At the SCAN level, a (010)-oriented surface of monoclinic Al$_5$P$_2$As$_2$Sb in Cm, No. 8 (8.0-Å-thick slab) (remark: doubtful: it includes the strain energy of another functional's geometry) shows a surface energy of 0.84 J/m^2.
At the r²SCAN level, the neutral carbon interstitial (C$_{i}$) in tetragonal IrCu$_8$ in I4/mmm, No. 139 (supercell of 27 atoms) shows a maximum host-atom displacement of 0.135 angstrom.
According to r²SCAN+D3(BJ), PdCu5Zn6 in Cmmm has a theoretical bandgap energy of 0.00 eV.
According to MACE-MPA-0 (machine-learned potential), Pt5PdCu6 in P2/m has a volume per atom of 13.8 Å3/atom.
At the r²SCAN level, a (001)-oriented surface of monoclinic NiNbO$_4$ in C2/m, No. 12 (12.2-Å-thick slab) shows a surface energy of 0.53 J/m^2.
According to r²SCAN+rVV10, a (001)-oriented surface of monoclinic Hf$_3$N$_4$ (hafnium(IV) nitride) in C2/m, No. 12 (16.2-Å-thick slab) has a surface energy of 1.70 J/m^2.
At the r²SCAN level, monoclinic Y$_2$TaNbSe$_8$ in C2, No. 5 shows a volume per atom of 24.9 Å3/atom.
At the BEEF-vdW level, HfTaGe in Pnma shows a density of states N(E) averaged over approximately E$_F$ ± 0.4 eV of 0.507 states/eV per atom.
At the GGA-PBEsol level, a rhenium-for-silicon substitution (Re$_{Si}$) in cubic Co$_2$FeSi in Fm-3m, No. 225 (1 of 8 replaced) shows a substitutional energy of 2.03 eV.
At the GGA-PBEsol level, monoclinic Y$_3$Sc$_3$C$_2$ in C2, No. 5 (remark: doubtful: it relaxed to a cell whose proportions differ from the given one's by over 8%) shows a density of states N(E) averaged over approximately E$_F$ ± 0.4 eV of 1.080 states/eV per atom, a VRH shear modulus G of 39.87 GPa, an isotropic Young's modulus in the Voigt–Reuss–Hill (VRH) scheme of 99.09 GPa, a maximum phonon frequency at Γ (simulation cell) of 488.6 cm-1, an enthalpy of mixing ΔH$_{mix}$ from the Immm end members Y$_3$C and Sc$_3$C of 24.64 meV per atom and a Hill-averaged Poisson ratio of 0.243.
At the MACE-MPA-0 (machine-learned potential) level, tetragonal Pd$_4$Bi$_3$ in I4/mmm, No. 139 (remark: without LO-TO splitting) shows an ω$_{max}$(Γ) of 119 cm-1.
At the r²SCAN+SOC level, a calcium-for-magnesium substitution (Ca$_{Mg}$) in orthorhombic MgPt$_3$O$_6$ in Cmmm, No. 65 (1 of 6 replaced) (remark: doubtful: it includes the strain energy of another functional's geometry) shows a substitutional energy of -1.05 eV.
At the GGA-PBEsol level, Ge substituting for As in Sc3As2Se in C2/m (1 in 10) shows a substitutional energy of 1.13 eV.
At the r²SCAN level, TaSn2 in I4/mcm shows a volume per atom of 22.3 Å3/atom. When TaSn2 (Fddd) is measured, the volume is 22.04 Å³/atom (diffraction).
At the PET-MAD-S 1.6+D3(BJ) (machine-learned potential) level, orthorhombic RbKMg$_6$Cd$_2$P$_6$ in Fmm2, No. 42 shows a polycrystalline shear wave velocity of 2.521 km/s and a Debye temperature from elastic constants of 291.0 K.
At the r²SCAN level, a (100)-oriented surface of orthorhombic IrB (iridium monoboride) in Cmcm, No. 63 (6.0-Å-thick slab) shows a surface energy of 2.60 J/m^2.
According to r²SCAN, a neutral selenium-on-lead antisite (Se$_{Pb}$) (site 4 of 6) in monoclinic Pb$_6$SnSe$_4$Te$_3$ in Cm, No. 8 (supercell of 42 atoms) has a total magnetic moment per cell of 2 Bohr magnetons and a maximum site-projected spin moment of 0.603 Bohr magnetons.
According to GGA-PBEsol, Cl substituting for S (3-fold site) in AgPbAsS3 in P21/c (1 in 12) (remark: doubtful) has a total magnetic moment per cell of 0.500 Bohr magnetons and a maximum site-projected spin moment of 0.112 Bohr magnetons.
According to PET-MAD-S 1.6 (machine-learned potential), B substituting for Zn (site 1 of 4) in Cd2Zn4SeTe5 in P1 (1 in 8) has a substitutional energy of 3.05 eV.
At the SevenNet-0 (machine-learned potential) level, a tantalum-for-zirconium substitution (Ta$_{Zr}$) (site 1 of 2) in hexagonal MgZr$_6$Sn in P-6m2, No. 187 (1 of 18 replaced) shows a substitutional energy of 0.61 eV.
At the GGA-PBEsol level, tetragonal Pd$_3$Si in I-4, No. 82 shows a formation enthalpy of -0.63 eV per atom. Experiment gives Pd3Si (Pnma) a formation enthalpy of -252.3 kJ/mol.
At the WC level, a (001)-oriented surface of tetragonal Ba$_2$CuO$_4$ in I4/mmm, No. 139 (6.4-Å-thick slab) shows a theoretical bandgap energy of 0.00 eV.
According to r²SCAN+SOC, a neutral aluminum-on-iridium antisite (Al$_{Ir}$) in tetragonal IrRh$_4$Al$_5$ in P4/mmm, No. 123 (40-atom supercell, referenced to the pure elements) (remark: doubtful: it includes the strain energy of another functional's geometry) has an E$_f$ of 2.45 eV.
At the HSE level, a (100)-oriented surface of tetragonal FePt$_4$Pd$_4$ in I4/mmm, No. 139 (8.2-Å-thick slab) (remark: doubtful: it includes the strain energy of another functional's geometry) shows a surface energy of 1.94 J/m^2.
According to r²SCAN, a (11-20)-oriented surface of hexagonal MgTi$_5$ in P-6m2, No. 187 (5.8-Å-thick slab) has a mean nearest-neighbor separation of 2.749 angstrom, a separation of the film's two opposite outermost atomic planes of 4.963 angstrom and a minimum nearest-neighbour distance of 2.676 angstrom.
At the GGA-PBEsol level, the (10-11) surface of Ta5Nb2Ni6 in R-3m (4.2 Å film) shows a WF of 4.36 eV.
At the HSE level, Fe substituting for Pd in SrPd3CuB in P6/mmm (1 in 18) (remark: doubtful: it includes the strain energy of another functional's geometry) shows a substitutional energy of 1.67 eV.
According to rev-vdW-DF2, orthorhombic Ta$_2$CN in Cmc2$_1$, No. 36 has a theoretical bandgap energy of 0.00 eV.
According to HSE, tetragonal MnTe$_4$ in P4/mcc, No. 124 (remark: not the ground state; doubtful: it includes the strain energy of another functional's geometry) has a formation enthalpy of 0.03 eV per atom.
According to r²SCAN0, perovskite barium stannate has a theoretical widest band gap in the vicinity of the Fermi level of 3.871 eV and a theoretical HOMO-LUMO gap of 3.871 eV. Experiment gives it a band gap of 3.1 eV (perovskite).
According to HSE, the (11-20) surface of NaBeP in P-6m2 (9.1 Å film) has a theoretical smallest valence-to-conduction band gap at the same k-point of 1.765 eV.
At the r²SCAN+D3(BJ)-ATM level, monoclinic Hf$_3$VS$_8$ in P2/m, No. 10 shows a density of states N(E) averaged over approximately E$_F$ ± 0.4 eV of 0.237 states/eV per atom, a DOS spin polarization near E$_F$ of 73.16 % and a maximum site-projected spin moment of 1.230 Bohr magnetons.